## CuZn$_7$Co$_{15}$ThS$_{32}$ [No. 160]
DFT-r2SCAN results
B$_0$: 111 GPa

## Ni$_6$Pt$_{24}$PbBi [No. 123]
DFT-r2SCAN results
remark: the magnetic order is undecided
net magnetic moment μ: 0.36 μ_B/atom

## Ta$_2$Te$_2$O$_9$ [No. 60]
DFT-r2SCAN results
formation energy per atom: -2.12 eV per atom

## Cu$_2$GaS$_3$ [No. 43]
DFT-r2SCAN results
formation energy per atom: -0.59 eV per atom

## β-SrGe(PO$_4$)$_2$
r2SCANh results
cell volume per atom: 12.1 Å3/atom
measured: SrGe(PO4)2 (C2/c): volume = 12.17 Å³/atom (293 K, diffraction)

## half-Heusler TaFeSb(111) slab [No. 216], no spin
DFT-r2SCAN results
remark: may be polar
γ$_{surf}$: 2.17 J/m²

## BaMgTe$_2$ [No. 62]
DFT-HSE06 results
calculated minimum direct band gap: 2.34 eV
calculated fundamental gap including spin–orbit effects: 2.13 eV

## Ta$_3$Au$_2$C$_2$(0001) slab [No. 164]
DFT-r2SCAN results
remark: on (0001), next to Au
r2SCAN activation energy for H$_2$O dissociation from the gas phase: 1.25 eV
kinetic barrier to dissociation of surface-bound H$_2$O with the r2SCAN meta-GGA: 1.56 eV
H$_2$O dissociation TS energy (r2SCAN): 1.25 eV
r2SCAN final-state (FS) energy of H$_2$O split into neighbouring adsorbates: 0.73 eV

## Sc$_2$HfIr$_2$Au$_2$ [No. 139]
DFT-r2SCAN results
net magnetic moment μ: 0.00 μ_B/atom

## Sb$_4$Te(0001) slab [No. 164]
r2SCAN+D4 results
γ$_{surf}$: 0.14 J/m²

## KMn$_5$Ge$_3$ [No. 63]
DFT-r2SCAN results
mass per unit volume: 5.09 g/cm³
energy above the convex hull of competing phases: 29 meV/atom
cohesive energy per atom: 3.35 eV per atom
Fermi-level density of states: 0.40 per eV per atom

## La$_2$Th$_3$Ge$_3$C [No. 193]
DFT-r2SCAN results
remark: the magnetic order is undecided
maximum local magnetic moment: 0.09 Bohr magnetons
saturation magnetization: 0.03 T
abs(P(E$_F$)): 5 %